DFT results

formula & space group & system & theory & remark & calculated minimum direct band gap [eV] & measured \\
\hline
BiGe2SbTe5 & P3m1 & - & PBE+rVV10L & - & 0.450 & - \\
rhombohedral ScIn$_{2}$GaO$_{6}$ & R3, no. 146 & +2% uniaxial strain along [1-100] & r2SCAN & - & 3.191 & - \\
rhombohedral SrMgI$_{4}$ & R-3m, no. 166 & - & MS2 & - & 2.577 & - \\
trigonal GaAl$_{5}$Sb$_{3}$As$_{3}$ & P3m1, no. 156 & - & HSE06 & - & 0.724 & - \\
theta-Al2O3 & C2/m & +2% uniaxial strain along [001], other dimensions held & HSE06@PBE & - & 6.620 & unstrained Al2O3 (α (sapphire), R-3c): band gap 8.8 eV \\
hexagonal GeSb4Te7 & P-3m1 & +1% biaxial strain in the (0001) plane & HSE06@PBE & doubtful: the step to a band edge, which was taken from another method's bands, may not hold here & 0.231 & - \\
orthorhombic BaCaZr$_{2}$O$_{6}$ & Amm2, no. 38 & - & PBE0@PBE & - & 6.352 & - \\
tetragonal PbCaTi$_{2}$O$_{6}$ & I-42m, no. 121 & - & WC & - & 1.894 & - \\
trigonal InGaSSe & P3m1, no. 156 & +1.2% biaxial strain in the (0001) plane & LDA & - & 0.281 & - \\
PbGeSSe & Pmc21 & -1.5% biaxial strain in the (010) plane, other dimensions held & LDA & - & 0.889 & - \\
PbTiBr$_{6}$ & - & nanosheet, +3.2% uniaxial strain along a shortest lattice vector & HSE06 & - & 2.393 & - \\
t-zirconium dioxide & - & -2.4% biaxial strain in the (001) plane & GW (G0W0@PBE) & - & 5.887 & ZrO2 (tetragonal, P42/nmc): smallest direct gap 5.87 eV (film, nanostructure, 5 nm layers in Al2O3 nanolaminate, Al2O3 absorption subtracted, optical transmission and reflection) \\
orthorhombic PZT 50/50 & Amm2, no. 38 & +2.25% biaxial strain in the (001) plane & HSE06 & - & 3.316 & - \\
Cs4ZnCl6 & Im-3m & - & PBE0@PBE & - & 6.125 & - \\
monoclinic KScHg$_{2}$F$_{8}$ & Cm, no. 8 & - & WC & - & 2.877 & - \\
hexagonal stannic oxide & P6$_{4}$22, no. 181 & - & HSE03 & - & 3.542 & SnO2 (P42/mnm): band gap 3.6 eV (300 K, optical) \\
ScInN2 & R-3m & - & HSEsol & - & 3.724 & - \\
tetragonal Pb$_{2}$TiSnO$_{6}$ & P4/mmm, no. 123 & - & HSE06 & - & 3.070 & - \\
HgZn3S3Se & P3m1 & - & PBE & doubtful: the gap is so narrow that the bands may be crossed or inverted & 0.100 & - \\
orthorhombic BaSi$_{6}$N$_{8}$ & Imm2, no. 44 & +1.8% shear strain between [001] and [010] & PBEsol & - & 3.576 & - \\
SrMgO2 & R-3m & - & HSE06@PBE & - & 5.590 & - \\
NaCO2 & P21/c, No. 14 & +0.5% axial strain in the [010] direction & WC & - & 3.345 & - \\
rutile TiO2 & P42/mnm & - & LDA & - & 1.808 & smallest direct gap 3.2 eV (rutile) \\
LaGaB2O6 & R3 & - & HSE06 & - & 5.490 & - \\
monoclinic GeZr$_{2}$O$_{6}$ & C2, no. 5 & +1.5% uniaxial strain along [001] & GW (G0W0@PBE) & - & 6.574 & - \\
α-gallium(III) nitride & - & +2% biaxial strain in the (0001) plane & HSE06@PBE & - & 2.920 & unstrained GaN (wurtzite, P63mc): band gap 3.51 eV (2 K) \\
orthorhombic ordered Sn$_{0.75}$Si$_{0.25}$O$_{2}$ & Cmmm, no. 65 & - & HSE06 & - & 2.659 & - \\
rhombohedral Y$_{3}$In$_{2}$N$_{5}$ & R-3m, no. 166 & on the lattice of Sc3In2N5 & PBEsol & - & 0.578 & - \\
tetragonal sodium tetrafluoroaurate & I4/mcm, no. 140 & - & PBEsol & - & 1.929 & - \\
monoclinic Mg$_{2}$CdZnO$_{4}$ & Pm, no. 6 & +1.12% shear strain between [001] and [010] & HSE06@PBE & - & 2.738 & - \\
tetragonal LiNaO & P4/nmm, no. 129 & - & LDA & - & 3.727 & - \\
triclinic HfSi$_{2}$GeO$_{8}$ & P-1, no. 2 & at 12 GPa & PBEsol & - & 2.994 & - \\